Simulation summary

The (112) surface of YPt2Si2 in P4/nmm (slab: large) was studied in RPBE, where its adsorption energy of O by RPBE equals -1.17 eV.

Within HSE06 with spin-orbit coupling where it matters, averaged at 300 K, over all directions, trigonal BaZnO2 in P3121, trigonal (carriers: holes) is found to have a mean hole mass in HSE06 of 4.13 mₑ.

monoclinic CsAsSe3 in P21/c, monoclinic was studied in r2SCAN+rVV10, where its volume equals 33.9 Å³/atom.

In2Ge2O7 in Fd-3m was studied in G0W0 from r2SCAN, where its calculated excess of the least direct gap over the band gap by G0W0, before the exciton equals 0.10 eV.

orthorhombic BaO3 in Aea2, orthorhombic was studied in hybrid DFT (HSE06), where its calculated least direct gap equals 4.49 eV.

Within G0W0 with the Bethe-Salpeter equation (from r2SCAN), Ti3SnO8 in P2 (remark: estimated for the indirect exciton, with the direct one at 3.94 eV) is found to have a calculated optical gap by G0W0 and the Bethe-Salpeter equation of 3.73 eV.

triclinic SrMg8Hg3Se12(011) surface in P1, triclinic was studied in DFT (r2SCAN), where its surface energy equals 0.49 J/m2.

Within r2SCAN+rVV10, monoclinic InAsS in P21/m, monoclinic is found to have a density of 5.65 g/cm³, an energy above competing phases of 47 meV/atom, a cohesive energy of 3.39 eV/atom and a states at Fermi level of 0.06 per eV per atom.

Within r2SCAN+U, triclinic Li2ZnW2O8 in P-1, triclinic is found to have a magnetic moment of 0.00 μB/atom.

MnSn3 in P-1 was studied in DFT (r2SCAN), where its shear modulus equals 17 GPa and its Young's modulus equals 45 GPa.

Within DFT (r2SCAN), Sb at infinite dilution in cubic Co21Al2B6 in Fm-3m, cubic is found to have a heat of solution of Sb of 0.04 eV, a heat of solution of Sb at saturation of 0.23 eV and a change of volume by one atom of Sb of 4.8 Å³.

Within hybrid DFT (HSE06), La3BiSe6 in Pnnm is found to have a calculated band gap of 1.38 eV.

CaSn4Te5 in I4/mmm was studied in optB86b-vdW, where its density equals 5.94 g/cm³ and its energy above competing phases equals 9 meV/atom.

Within RPBE, hexagonal ZrO(10-11) surface is found to have an adsorption energy of N by RPBE of -1.92 eV.

Within r2SCAN+rVV10, YBi3S6 in P21/m is found to have a calculated least direct gap of 1.59 eV.

Within r2SCAN+rVV10, monoclinic RbTmBr4(110) surface in C2/c, monoclinic is found to have a surface energy of 0.08 J/m2.

tetragonal W2B(101) surface in I4/mcm, tetragonal was studied in DFT (r2SCAN), where its work function equals 4.37 eV.

In the lab, CuCrO2 (R-3m) shows a formation enthalpy of -670.8 kJ/mol (delafossite 3R, powder, 298 K, third-law analysis of literature emf data with measured heat capacity). Within r2SCAN+U, delafossite CuCrO2 is found to have a formation energy of -1.76 eV/atom.

chalcopyrite BeSiAs2 was studied in HSE06+D3, where its calculated band gap equals 1.56 eV.

Within DFT (r2SCAN), tetragonal Li3PdAu4 in P4/mmm, tetragonal is found to have a shear modulus of 25 GPa and a Young's modulus of 68 GPa.

Within r2SCAN+rVV10, trigonal Pt2SnTe3 in P-3m1, trigonal is found to have a density of 10.03 g/cm³, an energy above competing phases of 77 meV/atom, a cohesive energy of 4.30 eV/atom and a states at Fermi level of 0.40 per eV per atom.

Within QSGW with the vertex, tetragonal Sr2HfO4 in P42/ncm, tetragonal is found to have a band gap by QSGW with the vertex of 7.42 eV and a least direct gap by QSGW with the vertex of 7.47 eV.

GaOsO4 in I41md was studied in DFT (r2SCAN), where its density equals 8.57 g/cm³, its energy above competing phases equals 0 meV/atom and its cohesive energy equals 5.18 eV/atom.

A nitrogen-for-oxygen substitution (NO) in orthorhombic Sr5Sb2O2 in Ima2, orthorhombic was studied in r2SCAN+rVV10, against HSE06's band edges, where its defect's deepest level, from the nearer band edge equals 0.48 eV, its defect's acceptor level, above the valence-band top equals 0.48 eV, its defect's classical barrier to capture equals 0.72 eV and its peak energy of the acceptor's emission equals 1.09 eV.